DFT results

1. WMoSi4 in C2/m, +1% biaxial strain in the (001) plane: PET-OMAD-S (machine-learned potential) volume 13.5 A^3/atom
2. Ga4Al2PAs5 in Cm, +1.5% biaxial strain in the (100) plane: GFN1-xTB (tight binding) volume 23.5 A^3/atom
3. TiNiCu<sub>2</sub>Al<sub>8</sub> intermetallic in P422, (110) in-plane biaxial strain of +2.4%: SevenNet-l3i5 (machine-learned potential) volume 15.8 A^3/atom
4. SnSiO<sub>4</sub> in C2, under 4 GPa pressure: r²SCAN volume 15.1 A^3/atom
5. 3R-molybdenum(IV) selenide in R3m, (0001) in-plane biaxial strain of -1%: PBE+D3(BJ) volume 19.4 A^3/atom
6. niobium tungsten molybdenum selenide (NbW<sub>2</sub>MoSe<sub>8</sub>) in P3m1, (0001) in-plane biaxial strain of -1.2%: GFN1-xTB (tight binding) volume 18.4 A^3/atom
7. chalcopyrite-type ZGP, (001) in-plane biaxial strain of -2%: PET-MAD-S 1.6 (machine-learned potential) volume 19.5 A^3/atom; vs expt.: unstrained ZnGeP2 (I-42d): volume = 20.05 Å³/atom (diffraction)
8. CoFe intermetallic in P-6m2: MACE-MPA-0 (machine-learned potential) volume 11.6 A^3/atom; vs expt.: CoFe (Pm-3m): volume = 11.66 Å³/atom (diffraction)